First-principles data

Within HSE06@PBE, the neutral P self-interstitial (P_{i}) in gallium phosphate (GaPO4) (I-4) (30-atom cell) (remark: doubtful) is found to have a theoretical widest DOS gap near the Fermi level EF of 2.204 eV. Measurements on undoped GaPO4 (P3121) find a band gap of 7.1 eV. Within rev-vdW-DF2, the neutral Li interstitial (Li_{i}) in molybdenite (molybdenum disulfide) (P6_3/mmc) (24-atom cell) is found to have a displacement d_max of the most displaced host atom of 0.939 Å. A neutral Se vacancy in BeZn3S3Se (R3m) (32-atom cell) was studied in HSE03, where its theoretical widest DOS gap near the Fermi level EF equals 2.208 eV and its theoretical occupied-unoccupied gap equals 2.208 eV. the (110) TiMoN surface (I4_1md) (5.9 Å film) was studied in PBEsol, where its ⟨dNN⟩ equals 1.964 Å, its film thickness t from the outermost nuclear positions equals 4.477 Å and its minimum distance between any two atoms equals 1.864 Å. AgCu7O4 (P2/m) was studied in PBEsol, where its lattice constant a equals 4.297 Å, its unit-cell edge length b equals 5.725 Å and its c equals 6.490 Å. the (11-20) MgNiO2 surface (R-3m) (7.5 Å film) was studied in LDA, where its magnetization M equals 0.40 Bohr magnetons per atom. Within PBEsol, the (100) Li4NiPdAs4 surface (C2/m) (12.6 Å film) is found to have an E_vac − EF of 3.37 eV. Within PBEsol, the (110) Co3Ni surface (P4/mmm) (5.2 Å film) is found to have a ⟨dNN⟩ of 2.408 Å, a film thickness t from the outermost nuclear positions of 3.390 Å and a minimum distance between any two atoms of 2.405 Å. the (001) rock-salt magnesium sulfide surface (10.4 Å film) was studied in r2SCAN, where its surface energy equals 0.49 J/m². A Sc-on-Nb substitution (ScNb) (site 2 of 2) in ZrNb3C4 (R-3m) (1 in 12) was studied in WC, where its electronic DOS in a window of about ±0.4 eV centered on the Fermi energy equals 0.329 states/eV per atom. A thin film exposing the (111) face of copper (Cu) (about 10 Å thick, with Sb for the outermost Cu) was studied in LDA, where its E_vac − EF equals 3.39 eV. Within LDA, InAl2AsSb2 (I-4m2) is found to have a lattice constant a of 4.304 Å, a c of 18.16 Å, a crystallographic density Dx of 4.811 g/cc, a ⟨dNN⟩ of 2.595 Å and a minimum distance between any two atoms of 2.518 Å. A neutral missing Pt atom (VPt) in PtTe (R-3m) (28-atom cell) was studied in PBEsol, where its mean outward displacement of first-shell atoms from the defect site equals -0.326 Å and its displacement d_max of the most displaced host atom equals 0.402 Å. K6MnCl8 (Fm-3m) was studied in PET-OMat-S (machine-learned potential), where its VRH shear modulus G equals 8.80 GPa, its E_Hill equals 22.31 GPa, its elastic tensor component C11 equals 32.58 GPa, its elastic tensor component C12 equals 7.77 GPa, its elastic tensor component C44 equals 6.97 GPa and its max. Γ phonon freq. (computed cell) equals 185.4 cm-1. Al3InAs4 (P-43m) was studied in GFN1-xTB (tight binding), where its max. Γ phonon freq. (computed cell) equals 354.9 cm-1. Within HSE06@PBE, the (110) surface of zinc-blende GaP (F-43m) (11.6 Å film) is found to have a theoretical smallest direct gap of 2.440 eV. Experimentally, bulk GaP (F-43m) has a smallest direct gap of 2.76 eV (E0 transition). Within MS2, Zn2SeTe (P3m1) is found to have a theoretical widest DOS gap near the Fermi level EF of 0.851 eV and a theoretical occupied-unoccupied gap of 0.851 eV. In the lab, ZnSe0.5Te0.5 (alloy, F-43m) shows a band gap of 2.3 eV. Within PET-OMAD-S+D3(BJ) (machine-learned potential), a two-dimensional (2D) nanosheet of tungsten dioxide (WO2) (R3m) (4 layers) is found to have an energy of cleavage of 0.67 J/m². Within LDA, a sheet of BiSb3SeTe5 is found to have an IP of 5.16 eV. A Ga-on-Zn substitution (GaZn) (site 3 of 3) in MgZnO2 (C2) (1 in 9) was studied in PBEsol, where its energy of substitution equals -0.03 eV. Within rev-vdW-DF2, a neutral missing Se atom (VSe) (next to 1 Mo and 2 W) in WMo2ReSe8 (Pmm2) (24-atom cell, from the pure elements) (remark: doubtful: it includes the strain energy of another functional's geometry) is found to have a defect formation enthalpy ΔHf of 2.86 eV. A thin film exposing the (101) face of RuNi (about 8 Å thick ({111} on the underlying cubic axes), with Cu for the outermost Ni) was studied in LDA, where its electronic DOS in a window of about ±0.2 eV centered on the Fermi energy equals 1.308 states/eV per atom. Within MS2, Ru2CoPt4Ge2Si2 (P3m1) is found to have an electronic DOS in a window of about ±0.4 eV centered on the Fermi energy of 0.539 states/eV per atom. antifluorite potassium selenide (Fm-3m) was studied in PBEsol, where its compression modulus equals 18 GPa. W substituting for Nb in NbP (I41md) (1 in 18) was studied in optB88-vdW (remark: doubtful: it includes the strain energy of another functional's geometry), where its energy of substitution equals 1.07 eV. Within PBE, a Hf-on-W substitution (HfW) in TaWMoN3 (P3m1) (1 in 4) (remark: doubtful: it includes the strain energy of another functional's geometry) is found to have an energy of substitution of -3.61 eV. Within PBE, Ba2SrHf3O9 (Cmmm) is found to have a mean atomic volume of 14.8 Å³ per atom. Within PBE+rVV10L, a two-dimensional (2D) nanosheet of HfZrS4 (C2/m) (1 layer) is found to have an IP of 6.37 eV. Within RPBE, the (100) Mo2CoS4 surface (C2/m) (5.6 Å film) (remark: doubtful: it includes the strain energy of another functional's geometry) is found to have a surface energy of 2.28 J/m². Within PBE+D3(BJ), the (10-10) surface of wurtzite HgTe (P63mc) (16.0 Å film) is found to have a CBM depth below vacuum of 4.59 eV. Measurements on HgTe (F-43m) find an electron affinity of 5.5 eV. Sc2In2AlN5 (R3m) was studied in PBEsol, where its theoretical band-gap energy equals 1.74 eV. alpha-strontium was studied in r²SCAN+D3(BJ), where its compression modulus equals 13 GPa. In experiments on it, the bulk modulus is 12.1 GPa.